DFT results

Experiment gives Sc2O3 (Ia-3) a band gap of 6.0 eV (approximate).
Q: What does AM05 give for monoclinic scandium sesquioxide (Sc2O3) [C2/m, #12]?
A: The calculated largest E_g near the Fermi energy is 3.788 eV and the calculated HOMO-LUMO energy gap ΔE_HL is 3.788 eV.

Task: estimate the PET-MAD-S 1.6 (machine-learned potential) result for orthorhombic Hf2ZrC3(010) surface [Immm, #71] (9.3 Å thin film).
Answer: surface energy γ 1.8 J/m^2

Task: estimate the r2SCAN result for the (11-20) surface of InAl2AsSb2 [P3m1] (4.4 Å film).
Answer: calculated minimum vertical band gap 1.787 eV

Task: estimate the r2SCAN result for Ta substituting for Zr in Hf2ZrTi2N5 [R3m] (1 in 4).
Answer: electronic density of states near the Fermi level (within about 0.4 eV) 0.327 states/eV per atom

Q: What does PBE give for orthorhombic AuIn4 [Ccce, #68]?
A: The volume per atom is 26 Å³ per atom.

Task: estimate the PBE result for N substituting for B in Ti3B2Si [P63/mmc] (8.33% N).
Answer: lattice constant a 3.147 Å, c lattice constant 18.20 Å, average bond length at the dopant site (6 nearest neighbors) 2.141 Å and ΔV_atom/V_atom -1.161 %

Task: estimate the LDA result for a freestanding sheet of monoclinic ordered MoS1.5Se0.5 [Cm, #8] (1 ML) (remark: doubtful).
Answer: E_vac − E_CBM 4.2 eV

Q: What does rev-vdW-DF2 give for orthorhombic TaNb2N3(010) surface [Amm2, #38] (7.4 Å thin film) (remark: doubtful: it includes the strain energy of another functional's geometry)?
A: The surface energy γ is 3.4 J/m^2.

Q: What does PBEsol give for phosphorus replacing carbon in rhombohedral Ti3AlC [R-3m, #166] (1 in every 7 substituted)?
A: The electronic density of states near the Fermi level (within about 0.4 eV) is 0.719 states/eV per atom.

Q: What does PBEsol give for orthorhombic PtPdSi2(100) surface [Pmn21, #31] (5.3 Å thin film)?
A: The electron work function is 4.7 eV.

Task: estimate the PBE+D3(BJ) result for a freestanding sheet of monoclinic HfTaS2Se2 [P2/m, #10] (1 ML).
Answer: average nearest-neighbor distance ⟨d_NN⟩ 2.532 Å, thickness t measured between outermost atomic centres 3.336 Å, lattice constant a 3.517 Å and length of lattice vector b 6.115 Å

Task: estimate the PBEsol result for C49 hafnium disilicide(100) surface (7.3 Å thin film).
Answer: surface energy γ 2.1 J/m^2

Q: What does r2SCAN give for V substituting for Ta (site 1 of 5) in Ta5NbC3 [Cm] (10% V)?
A: The lattice constant a is 16.10 Å, the length of lattice vector b is 3.098 Å, the c lattice constant is 4.923 Å, the average bond length at the dopant site (3 nearest neighbors) is 2.090 Å and the ΔV_atom/V_atom is -1.572 %.

Q: What does RPBE give for monoclinic TiGeSi(001) surface [C2/c, #15] (10.9 Å thin film)?
A: The calculated energy gap is 0.0 eV.

Experiment gives bulk Cd0.5Zn0.5Se (alloy, F-43m) a band gap of 2.1 eV (experimental value quoted from Adachi's 2009 compilation).
Task: estimate the PBEsol result for trigonal ordered Cd0.5Zn0.5Se(11-20) surface [P3m1, #156] (8.3 Å thin film).
Answer: calculated minimum vertical band gap 1.750 eV

Q: What does PBEsol give for hexagonal CoCu(11-20) surface [P-6m2, #187] (7.4 Å thin film)?
A: The electron work function is 4.5 eV.

Task: estimate the optB88-vdW result for τ-Ni23B6 (remark: doubtful: it includes the strain energy of another functional's geometry).
Answer: ΔH_f -0.2 eV atom⁻¹

Task: estimate the PBE+D3(BJ) result for a freestanding sheet of trigonal hafnium(IV) oxide (HfO2) [P-3m1, #164] (2 layers thick).
Answer: cleaving energy 0.4 J/m^2

Q: What does PBE give for neutral phosphorus on the aluminum site in cubic aluminum monophosphide (phosphorus-rich, 54 atoms/cell)?
A: The E_form is 1.7 eV.

Task: estimate the MACE-MPA-0 (machine-learned potential) result for a neutral Hf vacancy in HfZrC2 [P4/mmm] (32-atom cell, from the pure elements).
Answer: E_form 8.2 eV

Task: estimate the HSE06 result for monoclinic AgFeMo2O8 [P2, #3] (remark: not the ground state).
Answer: calculated largest E_g near the Fermi energy 1.690 eV, calculated HOMO-LUMO energy gap ΔE_HL 1.690 eV and largest atomic spin magnetic moment 3.943 Bohr magnetons

Task: estimate the HSE06@PBE result for orthorhombic LaSO(110) surface [Cmce, #64] (8.2 Å thin film).
Answer: ionization energy 4.4 eV

Q: What does PBEsol give for GeSi2C2Sn [P3m1]?
A: The ΔH_f is 0.5 eV atom⁻¹.

Q: What does LDA give for antifluorite disodium telluride(111) surface (12.3 Å thin film)?
A: The average nearest-neighbor distance ⟨d_NN⟩ is 3.056 Å, the geometric slab thickness excluding atomic radii is 10.04 Å and the shortest interatomic distance is 3.028 Å.